{"formula": "HfW2Se8", "sg": "No. 164", "xc": "PET-OMAD-S+D3(BJ) (machine-learned potential)", "remark": "doubtful: the cell is unstable against strain in DFT", "elastic constant C11 [GPa]": 56.56, "elastic constant C12 [GPa]": 69.20, "elastic constant C13 [GPa]": 22.69, "elastic constant C33 [GPa]": 30.64, "elastic constant C44 [GPa]": 11.71}
{"formula": "InNF", "sg": "No. 12", "xc": "sX-LDA", "remark": "doubtful: it relaxed to a cell whose proportions differ from the given one's by over 8%", "calculated smallest direct gap [eV]": 2.514, "hole mass (harmonic mean over directions) [m_e]": 0.953}
{"formula": "Cu3AgPd5", "sg": "No. 119", "xc": "PET-OMAD-S (machine-learned potential)", "remark": "without LO-TO splitting", "highest zone-center phonon [cm-1]": 254}
{"formula": "Ba2BiAsO6", "sg": "No. 225", "xc": "LDA (VWN)", "remark": "doubtful", "hole mass (harmonic mean over directions) [m_e]": 0.745}
{"formula": "EuCo4P3", "sg": "P4/mmm", "xc": "SevenNet-0 (machine-learned potential)", "volume [Å³/atom]": 14.3}
{"formula": "C18H10Cl2O2S2", "sg": "No. 2", "case": "under 4 GPa pressure", "xc": "DD-RSH-CAM", "calculated smallest direct gap [eV]": 2.631, "experiment": "C18H10Cl2O2S2 (P-1) at ambient pressure: optical gap = 2.08 eV (295 K, optical spectroscopy)"}
{"formula": "TeAsI", "sg": "No. 12", "xc": "LAK", "electron effective mass [m_e]": 0.26}
{"formula": "hollandite TiO2", "sg": "No. 87", "xc": "DFT-r2SCAN", "remark": "doubtful", "hole mass (harmonic mean over directions) [m_e]": 2.030, "experiment": "TiO2 (anatase, I41/amd): hole mass = 0.8 m_e (298 K)"}
{"formula": "Bi2O2S", "sg": "No. 58", "case": "under 3 GPa pressure", "xc": "RS-DDH", "remark": "doubtful: the cell's symmetry or starting geometry may have kept it from a lower structure", "calculated band gap [eV]": 1.34}
{"formula": "MgCu2HfTe4", "sg": "No. 121", "xc": "PET-OMat-S+D3(BJ) (machine-learned potential)", "lowest optical phonon at the zone centre (negative if imaginary) [cm⁻¹]": 35.44}
{"formula": "IrIn2BiO8", "sg": "Cmmm", "case": "+0.8% biaxial strain in the (001) plane", "xc": "DFT-r2SCAN", "magnetic moment [μB/atom]": 0.17}
{"formula": "Gd2RuIn", "sg": "No. 185", "xc": "PBE+U", "lattice constant a [Å]": 8.369, "lattice constant c [Å]": 9.566}
{"formula": "Li2HgSiS2Se2", "sg": "No. 39", "xc": "DFT-HSE06", "calculated band gap [eV]": 2.96}
{"formula": "Hf5ZrS3", "sg": "No. 146", "xc": "MS-B86bl", "volume [Å³/atom]": 19.3}
{"formula": "Zr2TaSb", "sg": "No. 123", "xc": "PET-OMat-S (machine-learned potential)", "shear modulus (Hill average) [GPa]": 50.86, "Young's modulus (Hill average) [GPa]": 134.0, "elastic constant C11 [GPa]": 181.2, "elastic constant C12 [GPa]": 116.7, "elastic constant C13 [GPa]": 77.53, "elastic constant C33 [GPa]": 196.1}
{"formula": "VMo2", "sg": "No. 164", "xc": "RPA@r2SCAN", "energy relative to the I4/mmm structure [meV/atom]": -28.95}